First-principles data

- Ni<sub>2</sub>NBr (P3m1, No. 156): PBEsol average volume per atom 13.8 A^3/atom
- Ga<sub>4</sub>Te<sub>2</sub>SeS (P3m1, No. 156): LDA average volume per atom 25.8 A^3/atom
- tetragonal Ruddlesden-Popper Sr<sub>3</sub>Hf<sub>2</sub>O<sub>7</sub> (I4/mmm, No. 139), under 2.5 GPa pressure: PET-MAD-S 1.6 (machine-learned potential) average volume per atom 14.4 A^3/atom
- Au<sub>2</sub>AgSn<sub>2</sub> (I4<sub>1</sub>/amd, No. 141): PBE average volume per atom 23.2 A^3/atom
- Al<sub>3</sub>GaPAs<sub>3</sub> (Pmm2, No. 25): GFN1-xTB (tight binding) average volume per atom 22.0 A^3/atom
- CoO (R3m, No. 160), -3% (0001) biaxial strain: MACE-MPA-0 (machine-learned potential) average volume per atom 11.9 A^3/atom [experimental value: unstrained CoO (Fm-3m): volume = 9.68 Å³/atom (diffraction)]
- VTaO<sub>4</sub> (P-4m2, No. 115): CHGNet 0.3.0 (machine-learned potential) average volume per atom 10.5 A^3/atom
- MoCoNiSi<sub>6</sub> (I4mm, No. 107), under 6 GPa pressure: SevenNet-0 (machine-learned potential) average volume per atom 13.5 A^3/atom
- RuCo (P3m1), -0.8% uniaxial strain along [0001]: PBEsol average volume per atom 11.9 A^3/atom
- LaAlO<sub>3</sub> (I4/mcm, No. 140), under uniaxial strain of +2% in the [001] direction: PET-MAD-S 1.6 (machine-learned potential) average volume per atom 10.9 A^3/atom [experimental value: unstrained LaAlO3 (Pm-3m): volume = 11.08 Å³/atom (diffraction)]
- delta-WN (P-6m2, No. 187): PBE average volume per atom 10.4 A^3/atom [experimental value: volume = 10.23 Å³/atom (diffraction)]
- rock-salt VC, under 6 GPa pressure: PBE average volume per atom 8.8 A^3/atom [experimental value: VC (Fm-3m) at ambient pressure: volume = 9.14 Å³/atom (diffraction)]
- Sn<sub>5</sub>OS<sub>4</sub> (I4/mmm, No. 139): PBEsol average volume per atom 22.1 A^3/atom
- BiSbO4 (P-1), at 5 GPa: MACE-MPA-0 (machine-learned potential) average volume per atom 13.3 A^3/atom [experimental value: BiSbO4 (C2/c) at ambient pressure: volume = 12.86 Å³/atom (293 K, diffraction)]
- ordered Cd<sub>0.5</sub>Hg<sub>0.5</sub>Se (P-4m2, No. 115): RPBE average volume per atom 31.7 A^3/atom
- In2GaAs3 (I-4m2), -0.8% biaxial strain in the (001) plane: PBE average volume per atom 27.3 A^3/atom